{"compound": "PbTi₂SnO₆", "space_group": "Amm2", "system": "-1.5% uniaxial strain along [100], other dimensions held", "method": "PBEsol", "strain energy [meV atom⁻¹]": 2.256, "stress along the uniaxial loading direction (positive for tension) [GPa]": -3.295}
{"compound": "HgTeSe2", "space_group": "C2/m", "method": "optB88-vdW", "isotropic shear modulus μ (Hill approximation) [GPa]": 16.69, "Young's modulus E in the Hill approximation [GPa]": 43.12, "ν_VRH": 0.292}
{"compound": "SrNiSO6", "space_group": "P312", "system": "-0.5% biaxial strain in the (0001) plane", "method": "r²SCAN", "hole eff. mass (directional harmonic avg.) [mₑ]": 2.524, "strain energy [meV atom⁻¹]": 0.732, "mean in-plane normal stress in the tension-positive convention [GPa]": -1.694}
{"compound": "La4Co2ZnCd2", "space_group": "Pm", "system": "-1.5% biaxial strain in the (001) plane", "method": "WC", "D(E) averaged from about 0.2 eV below to about 0.2 eV above EF [states/eV per atom]": 0.869}
{"compound": "Mo₄HfSiN₂", "space_group": "P6̄m2", "method": "r²SCAN", "computed band gap [eV]": 0.00}
{"compound": "B2 RuAl", "space_group": "Pm-3m", "method": "LDA", "mean atomic volume [Å3/atom]": 13.0, "experimental value": "volume 13.39 Å³/atom (diffraction)"}
{"compound": "tetragonal CaTiO3", "space_group": "I4/mcm", "system": "-1.5% uniaxial strain along [110]", "method": "r²SCAN", "remark": "without LO-TO splitting", "highest phonon wavenumber at q = 0 (without LO–TO splitting) [cm-1]": 850}
{"compound": "Bi2PS2", "space_group": "C2/m", "method": "MACE-MPA-0 (machine-learned potential)", "isotropic shear modulus μ (Hill approximation) [GPa]": 10.51, "Young's modulus E in the Hill approximation [GPa]": 27.26, "ν_VRH": 0.296, "speed of sound (longitudinal, polycrystalline) [km s⁻¹]": 2.366, "polycrystalline transverse sound velocity [km s⁻¹]": 1.272, "elastic-constant Debye temperature TD [K]": 142.3}
{"compound": "Pb₄CdTe₅", "space_group": "C2/m", "system": "at 4.5 GPa", "method": "HSE06", "mean atomic volume [Å3/atom]": 30.5}
{"compound": "LuAlTa₂O₈", "space_group": "P2", "method": "PBE0", "computed band gap [eV]": 6.02}
{"compound": "lithium hexafluorostannate", "space_group": "R3", "method": "HSEsol", "computed band gap [eV]": 7.98}
{"compound": "6R-tantalum diselenide", "space_group": "R3m", "system": "-0.5% uniaxial strain along [11-20]", "method": "r2SCAN+D3(BJ)", "D(E) averaged from about 0.2 eV below to about 0.2 eV above EF [states/eV per atom]": 0.597, "strain energy [meV atom⁻¹]": 0.247, "stress along the uniaxial loading direction (positive for tension) [GPa]": -0.744}
{"compound": "PbSi₄C₄Sn", "space_group": "Cm", "method": "WC", "D(E) averaged from about 0.2 eV below to about 0.2 eV above EF [states/eV per atom]": 0.151}
{"compound": "FeIn₂SnO₆", "space_group": "R3̄", "system": "spins alternating (10-10) planes", "method": "r²SCAN", "remark": "doubtful: the cells may be in different spin or electronic states, so their differences needn't come from the stated change", "D(E) averaged from about 0.4 eV below to about 0.4 eV above EF [states/eV per atom]": 0.159, "relative energy vs. the run started from ferromagnetic order [meV per Fe atom]": -172.2}
{"compound": "tetragonal barium titanate", "space_group": "P4mm", "system": "+1.2% uniaxial strain along [110]", "method": "vdW-DF-C09", "mean atomic volume [Å3/atom]": 12.8, "experimental value": "unstrained BaTiO3 (P4mm): volume 12.85 Å³/atom (diffraction)"}
{"compound": "Zr₃Ni₄Zn₂", "space_group": "C2/m", "method": "r²SCAN", "ΔEf [eV/atom]": -0.35}
{"compound": "C₅H₃ClN₂O₂", "space_group": "P1", "system": "at 4 GPa", "method": "HSE06+BSE", "binding energy E_bind of the lowest momentum-direct exciton [eV]": 2.344, "lowest dipole-allowed exciton energy [eV]": 2.666}
{"compound": "Ag₂ZnBr₂I₂", "space_group": "P1", "method": "r²SCAN", "compression modulus [GPa]": 16}
{"compound": "TaAg₄", "space_group": "C2/m", "method": "BLYP", "D(E) averaged from about 0.4 eV below to about 0.4 eV above EF [states/eV per atom]": 0.709}
{"compound": "SrMgAg₅", "space_group": "I4̄m2", "system": "+1% biaxial strain in the (001) plane, other dimensions held", "method": "HSE06", "D(E) averaged from about 0.2 eV below to about 0.2 eV above EF [states/eV per atom]": 0.353, "strain energy [meV atom⁻¹]": 1.616, "mean in-plane normal stress in the tension-positive convention [GPa]": 1.249}
{"compound": "Ta₆CrOsRu₄", "space_group": "Immm", "system": "on the lattice of V6CrOsRu4", "method": "HSE06", "computed band gap [eV]": 0.00}
{"compound": "hexagonal WC", "space_group": "P-6m2", "system": "+1.2% uniaxial strain along [1-100]", "method": "PET-MAD-S 1.6 (machine-learned potential)", "mean atomic volume [Å3/atom]": 10.6, "experimental value": "unstrained WC (P-6m2): volume 10.38 Å³/atom (diffraction)"}
{"compound": "Fe₅PtNi₂", "space_group": "I4/mmm", "method": "HSE06", "computed band gap [eV]": 0.00}
{"compound": "HfFe2In", "space_group": "P4/mmm", "system": "on the lattice of TiFe2In", "method": "PBEsol+DMFT", "maximum long-time d-shell magnetic moment in the paramagnetic phase [Bohr magnetons]": 0.516, "largest instantaneous d-shell magnetic moment [Bohr magnetons]": 1.735, "quasiparticle mass enhancement 1/Z": 1.735}